First-principles data

* Heusler-type Mn3Si: PBEsol (remark: doubtful) net magnetic moment 0.27 μB per atom
* cubic KTaO3, +1.5% uniaxial strain along [110]: LDA energy relative to the unstrained cell 2.636 meV/atom, uniaxial stress, positive in tension 4.573 GPa
* monoclinic ordered Rb0.5Cs0.5ISe3 (Pm): r2SCAN formation energy -0.54 eV per atom
* monoclinic BiInO3 (Cm): MS2 (remark: doubtful: it includes the strain energy of another functional's geometry) formation energy -1.45 eV per atom
* tetragonal Sc3TiZn4 (P4/mmm): r2SCAN density of states within about 0.2 eV of the Fermi level 0.804 states/eV per atom
* orthorhombic LaCd (Cmcm): SG4 bulk modulus 39 GPa
* alpha-As: PBEsol (remark: without LO-TO splitting) highest zone-center phonon frequency 229 cm⁻¹ [measured: highest zone-centre phonon = 255.7 cm⁻¹ (single crystal, Raman scattering at room temperature)]
* monoclinic NaLa2AgTe4 (P2/m): r2SCAN formation energy -1.38 eV per atom